formula & symmetry & system & method & remark & V/N [A^3/atom] & experimental value \\
\hline
SrLaAgSe3 & Cmcm & - & MACE-MPA-0 (machine-learned potential) & - & 28.2 & - \\
monoclinic Pb2Sn3SeTe4 & No. 12 & - & HSE06 & - & 32.0 & - \\
Hf4N & Pm-3m & -0.75% uniaxial strain along [001] & PBEsol & - & 17.6 & - \\
tetragonal Fe2CrCSn & No. 123 & +1.5% [001] uniaxial strain & PET-OMat-S (machine-learned potential) & - & 11.9 & - \\
Ba3SeTe2 & Immm & - & r2SCAN & - & 41.6 & - \\
rhombohedral PbNaSeCl & No. 160 & - & PBEsol & - & 26.7 & - \\
tetragonal Ga7As5Sb2 & No. 119 & - & PET-OMat-S (machine-learned potential) & - & 25.5 & - \\
Sr2Zn3CdGe2Si2 & C2 & - & r2SCAN & - & 20.5 & - \\
TiMoNbC3 & C2 & - & PBEsol & doubtful: it relaxed to a cell whose proportions differ from the given one's by over 8% & 10.3 & - \\
rhombohedral Rb4PI & No. 166 & - & HSE06 & - & 51.2 & - \\
orthorhombic SnTe & No. 62 & (100)-plane biaxial strain: -2% & rVV10 & - & 33.0 & unstrained SnTe (Fm-3m): volume 31.45 Å³/atom (diffraction) \\
monoclinic MgBaH2O2At2 & No. 8 & - & HSE06 & - & 24.7 & - \\
rhombohedral ScBaB2O6 & No. 148 & - & SevenNet-0 (machine-learned potential) & - & 13.6 & - \\
hexagonal InHBr2 & No. 194 & - & HSE06+D3 & - & 21.4 & - \\
tetragonal W2Nb2CN & No. 119 & - & r2SCAN & - & 12.8 & - \\
tetragonal NiRh2MgC & No. 123 & (110)-plane biaxial strain: -1.6% & OFR2 & - & 12.0 & - \\
AlB2-type HfB2 & P6/mmm & -3% uniaxial strain along [11-20] & HSE06 & - & 9.7 & unstrained HfB2 (P6/mmm): volume 9.90 Å³/atom (diffraction) \\
rhombohedral SnCaNa2Cl6 & No. 146 & - & LDA & - & 25.1 & - \\
Sn2O3 & C2/m & +2% biaxial strain in the (001) plane & r²SCAN+D3(BJ) & - & 16.3 & - \\
wurtzite GaAs & No. 186 & (11-20)-plane biaxial strain: +1.5% & r²SCAN+D3(BJ)-ATM & - & 23.0 & unstrained GaAs (F-43m): volume 22.59 Å³/atom (diffraction) \\
orthorhombic Ti3HfGe2 & No. 42 & - & PET-OMat-S (machine-learned potential) & - & 17.2 & - \\
tetragonal InBa2 & No. 140 & - & PET-MAD-S 1.6 (machine-learned potential) & - & 47.9 & - \\
tetragonal IrLaSi & No. 129 & - & vdW-DF-cx & - & 20.8 & IrLaSi (P213): volume 21.47 Å³/atom (diffraction) \\
SrAu2GeS2Se2 & C2 & - & r2SCAN & doubtful: it relaxed to a cell whose proportions differ from the given one's by over 8% & 26.5 & - \\